Computed values

1. Sc₃SnO in Pm-3m, #221: SevenNet-l3i5 (machine-learned potential) E_form -1.76 eV atom⁻¹
2. Ni₄Ag₅Cu in P4/mmm, #123: EAM (force field) Voigt–Reuss–Hill shear modulus 36.85 GPa, Hill-averaged Young's modulus 100.6 GPa, elastic modulus C11 184.9 GPa, elastic modulus C12 78.15 GPa, elastic modulus C13 112.6 GPa, elastic modulus C33 141.6 GPa
3. NbC₂ in P6/mmm, #191, on the lattice of NbB2: HSE06 theoretical electronic band gap 0.00 eV
4. Hf₄SnS₇Se₃ in P3m1, #156, +2.4% uniaxial strain along [11-20]: rev-vdW-DF2 strain energy per atom 4.776 meV per atom, uniaxial stress (+ tensile, − compressive) 2.786 GPa
5. SnPtS₄ in C2/m, #12: rev-vdW-DF2 E_form -0.52 eV atom⁻¹
6. Ta₂CoAl₃ in P6₃/mmc, #194: HSEsol theoretical electronic band gap 0.00 eV
7. SrCu2Se4 in I41/a, +3.6% biaxial strain in the (001) plane: r²SCAN perpendicular strain ε⊥ along the (001) normal -3.381 %
8. C₁₂H₁₂I₄CuN₂ in P-1, #2: r2SCAN+D3(BJ) (remark: doubtful: a missing or small moment may come from starting with too little spin, or none) DOS near EF (about ±0.4 eV) 0.108 states/eV per atom
9. Ga5Al3Bi8 in Amm2: optPBE-vdW (remark: doubtful: it includes the strain energy of another functional's geometry) E_form 0.02 eV atom⁻¹
10. CF4 in Cmc21, at 2 GPa: HSE06+D3 longest C–neighbour distance in the first coordination sphere 1.325 angstrom, ΔV/V0 -16.25 %
11. Ag₃Cu₇ in C2/m, #12: PET-MAD-S 1.6 (machine-learned potential) Voigt–Reuss–Hill shear modulus 42.96 GPa, Hill-averaged Young's modulus 115.0 GPa, ν_VRH 0.339, longitudinal sound speed in the polycrystalline material 4.285 km s⁻¹, transverse elastic wave velocity in the polycrystal 2.115 km s⁻¹, Debye temperature from elastic constants 298.5 K
12. LaNiCuSi2 in P4/nmm, +0.5% biaxial strain in the (001) plane: rSCAN theoretical electronic band gap 0.00 eV
13. LaYScAlO6 in R3, -1.5% uniaxial strain along [11-20], other dimensions held: PBEsol (remark: doubtful) hole effective mass (harmonic mean over directions) 1.804 m₀
14. L12 TiPd₃ in Pm-3m, #221, -1% biaxial strain in the (111) plane: r²SCAN volume 14.6 Å^3/atom [experiment: unstrained TiPd3 (Pm-3m): volume 13.94 Å³/atom (diffraction)]
15. Ba4Zr3S10 in I4/mmm: evGW@r2SCAN theoretical smallest direct gap 1.919 eV
16. Ca₃HfTiO₇ in I4mm, #107: r²SCAN theoretical smallest direct gap 2.555 eV
17. Y₂Zn₂Tl in P4/mbm, #127: HSE06 E_form -0.43 eV atom⁻¹
18. Pb6S2SeTe3 in Pmmm: r2SCAN+rVV10 (remark: doubtful: the gap is so narrow that the bands may be inverted) electron effective mass 0.16 m₀
19. Co3NiCu2 in P4mm: EAM (force field) Voigt–Reuss–Hill shear modulus 62.67 GPa, Hill-averaged Young's modulus 164.8 GPa, elastic modulus C11 263.4 GPa, elastic modulus C12 63.31 GPa, elastic modulus C13 125.0 GPa, elastic modulus C33 185.2 GPa
20. Ti₂RuNi₂Si₅ in I4mm, #107, I4mm order with 56% unlike pairs: HSEsol DOS near EF (about ±0.4 eV) 0.342 states/eV per atom
21. B₄NP₂As in P3m1, #156, at 7.5 GPa: HSE06 theoretical electronic band gap 0.63 eV
22. ScAlCl6, sheet, +1.5% biaxial strain in its plane: HSE06 theoretical electronic band gap 5.35 eV
23. BiAgSeTe in R-3m: MACE-MPA-0+D3(BJ) (machine-learned potential) compression modulus 36 GPa
24. Lu3O in P63/mcm, -1.6% biaxial strain in the (10-10) plane: r²SCAN volume 21.0 Å^3/atom